In2N5Sc3 (I4/mmm) by PBEsol → bulk modulus 197 GPa
Al2GaInN4 (Pm), neutral Al antisite on the In site (AlIn), 32-atom host supercell, chemical potentials taken from the elemental phases by PBE → formation energy -3.52 eV
CoHfNiSi2 (P4/nmm), (100) slab, 5.5 Å thick layer by PBEsol → density of states within about 0.2 eV of the Fermi level 0.951 states/eV per atom
vanadium(IV) sulfide (P63/mmc), 2D form, 2 monolayers by PBE+D3(BJ) → work function 5.95 eV
HfS4Sn (P2/m), 2D form, 1L by HSE06 → calculated band gap 1.16 eV
NiPtSi2 (Pm) by SCAN (remark: doubtful: it includes the strain energy of another functional's geometry) → formation energy -0.67 eV/atom
GeSi14Sn (Cm), neutral Si monovacancy (VSi) (site 5 of 10), 32-atom host supercell, chemical potentials taken from the elemental phases by PBEsol → formation energy 1.90 eV
AlGa4InSb6 (P3m1), neutral Ga monovacancy (VGa) (site 1 of 4), calculated in a cell of 36 atoms by r2SCAN → mean outward shift of the defect site's first shell of neighbours -0.242 Å, largest shift of a host atom 0.338 Å
SSe3Te2Zn6 (C2) by PBEsol → hole mass (harmonic mean over directions) 0.227 m_e, energy of mixing from Zn2SSe and Zn2TeSe in the P-4m2 structure 4.958 meV/atom
Au4Ga2Sn4BiSb (P-42m) by r2SCAN (remark: doubtful: it includes the strain energy of another functional's geometry) → energy of mixing from Au2GaSn2Sb and Au2GaSn2Bi in the P-4m2 structure -0.446 meV/atom
AlGa4In3P8 (Pm), neutral P antisite on the In site (PIn) (site 2 of 3), calculated in a cell of 32 atoms by PBE → mean outward shift of the defect site's first shell of neighbours 0.014 Å, largest shift of a host atom 0.882 Å
AsNb2P (Imm2), neutral As antisite on the Nb site (AsNb) (next to 2 As and 4 P), 36-atom host supercell, chemical potentials taken from the elemental phases by r2SCAN → formation energy 4.11 eV
L10 NiFe (P4/mmm) by PBEsol → magnetic moment 1.60 μB/atom [experimental value: NiFe (alloy, Fm-3m): saturation moment per atom 1.64 μB (magnetic induction)]
ScAlBr2Cl4 (P-1) by GW (G0W0@PBE) → calculated band gap 4.43 eV
Cl2Cu2P2W, substitutional Nb on the W site (NbW) in a sheet, substituted fraction x = 1/4 by PBEsol (remark: doubtful) → electron affinity 4.18 eV
B2 MgAu (Pm-3m) by PBEsol → density of states within about 0.2 eV of the Fermi level 0.289 states/eV per atom, mean Fermi velocity 13.35 10⁵ m/s